First-principles data

crystal  space group  case  functional  remark  result  expt.
O₄SiTi  Cmmm  biaxially strained by -2.25% in the (010) plane, cell otherwise fixed  rigid-ion Morse (force field)  -  lowest optical phonon at the zone centre (negative if imaginary) 158.7 cm⁻¹  -
InScO3  R32  -  DFT (LDA)  -  volume 12 Å³/atom  -
GaSb  F-43m  using the InSb cell parameters  PET-OMat-S (machine-learned potential)  -  shear modulus (Hill average) 21.11 GPa; Young's modulus (Hill average) 43.93 GPa; elastic constant C11 38.37 GPa; elastic constant C12 4.73 GPa; elastic constant C44 24.57 GPa; Poisson's ratio (Hill average) 0.041  unstrained GaSb (zincblende, F-43m): shear modulus = 35.4 GPa (isotropic polycrystal average), Young's modulus = 88 GPa (isotropic polycrystal average), Poisson's ratio = 0.31
TlSe-type In₀.₅Ga₀.₅Se  I4/mcm  biaxial ε∥ = -3%, (100) plane  rVV10  -  energy relative to the unstrained cell 10.54 meV/atom; mean in-plane stress, positive in tension -2.144 GPa  -
rhombohedral Sb  R-3m  -0.5% biaxial strain in the (0001) plane  revPBE+D3(BJ)  -  energy relative to the unstrained cell 0.597 meV/atom; mean in-plane stress, positive in tension -0.419 GPa  -
Ge₇SiSn₄  P3m1  biaxial ε∥ = -0.8%, (0001) plane  DFT (LDA)  -  calculated band gap 0.0 eV  -
ordered Hf₀.₅Zr₀.₅S₂  P3m1  -  LDA+SOC  -  hole mass (harmonic mean over directions) 0.789 m_e  -
O₂Si  Imma  -  HSE06@PBE  -  calculated smallest direct gap 7.177 eV  O2Si (P42/mnm): optical gap = 8.75 eV (single crystal, 290 K, optical absorption threshold)
GeSiO4  F-43m  -  DFT-r2SCAN  -  volume 19 Å³/atom  -
SnSc2Te4  R-3m  on the lattice of GeSc2Te4  DFT-HSE06  -  calculated smallest direct gap 1.179 eV  -
MgO₃Si  R32  -  GW (G₀W₀@PBE)  -  calculated smallest direct gap 8.066 eV  MgO3Si (enstatite, Pbca): band gap = 8.8 eV (300 K, normal-incidence specular reflectance)
ordered W₀.₅Mo₀.₅O₃  P4mm  -  HSE06@PBE  -  calculated smallest direct gap 1.820 eV  -
CuIn₂  Fm-3m  uniaxial strain ε = +0.8% along [001]  DFT-PBEsol  -  density 7.901 g/cm³; mean distance to the nearest neighbour 2.715 Å; shortest distance from In to its first shell of neighbours 2.715 Å; longest distance from In to its first shell of neighbours 2.715 Å; mean transverse strain -0.188 %  -
Li₃PS₄  I-42m  under 5 GPa pressure  DFT-PBE  -  calculated band gap 2.8 eV  -
CaO₆PbTi₂  Pmm2  -  DFT-r2SCAN  doubtful  mean electron effective mass 1.04 m_e  -
CoFe₂Ni₂Pt₅  P4mm  biaxial ε∥ = +1%, (100) plane  EAM (force field)  -  volume 13 Å³/atom  -